{"formula": "MnPt2Se6", "sg": "C2/m, monoclinic", "xc": "HSE06", "calculated band gap [eV]": 0.00}
{"formula": "boron monosulfide", "sg": "R3m, rhombohedral", "xc": "HSE06", "calculated band gap [eV]": 2.92, "expt.": "BS (rhombohedral layered r-BS, R-3m): band gap 3.1 eV (powder, 300 K, UV-visible absorption spectroscopy)"}